Simulation summary

When a (110) slab of zinc-blende ZnPo (thickness t = 20.0 Å) is calculated with PET-MAD-S 1.6 (machine-learned potential), the γ_surf is 0.32 J m⁻². When a (110) slab of Ti2Fe in I4/mmm (thickness t = 8.3 Å) is calculated with r²SCAN, the γ_surf is 2.10 J m⁻². When hafnium on the zirconium site in ScZr2Al in P4/mmm (25% Hf substitution) is calculated with HSE06, the density of states within about 0.4 eV of the Fermi energy is 0.847 states/eV per atom. We ran GGA-PBEsol on Zr2Rh2Au in P4/mbm (remark: without LO-TO splitting) and found that its highest Γ-point phonon frequency is 236 cm-1. When a (100) slab of ZrAg2 in I4/mmm (thickness t = 8.8 Å) is calculated with LDA (remark: doubtful: it includes the strain energy of another functional's geometry), the γ_surf is 1.89 J m⁻². We ran r²SCAN on silicon on the bismuth site in Gd3Au3Bi4 in I-43d (on 1 of 16 sublattice sites) and found that its calculated energy separation between the highest filled and lowest empty states is 0.136 eV. Measurements on undoped V2O5 (orthorhombic layered (Pmmn)) find an optical gap of 2.38 eV (optical reflectance). We ran HSE06 on arsenic on the oxygen site (1-fold site) in shcherbinaite (vanadium pentoxide) (on 1 of 20 sublattice sites) (remark: doubtful) and found that its calculated width of the largest electronic gap close to E_F is 0.958 eV. When Fe3CoB2 in Fmm2 is calculated with r²SCAN, the ρ_calc is 7.630 g/cm³, the average nearest-neighbor distance is 2.140 Å, the a is 4.192 Å, the cell length b is 7.175 Å, the cell parameter along the c axis is 7.181 Å and the mean Fe–neighbor distance (15 nearest neighbors) is 2.490 Å. When neutral platinum on the yttrium site in YPtAu2 in I-4m2 (36-atom host supercell, chemical potentials taken from the elemental phases) is calculated with r2SCAN-L (remark: doubtful: it includes the strain energy of another functional's geometry), the E_form is 2.92 eV. When the (010) surface of NiAsS in Pca21 (5.6 Å film) is calculated with LDA, the density of states within about 0.2 eV of the Fermi energy is 0.878 states/eV per atom. We ran HSE06 on InAl4AsSb4 in R3m and found that its calculated width of the largest electronic gap close to E_F is 0.592 eV and its calculated energy separation between the highest filled and lowest empty states is 0.592 eV. We ran PET-OMAD-S (machine-learned potential) on Al5P2AsSb2 in Imm2 and found that its compression modulus is 65 GPa.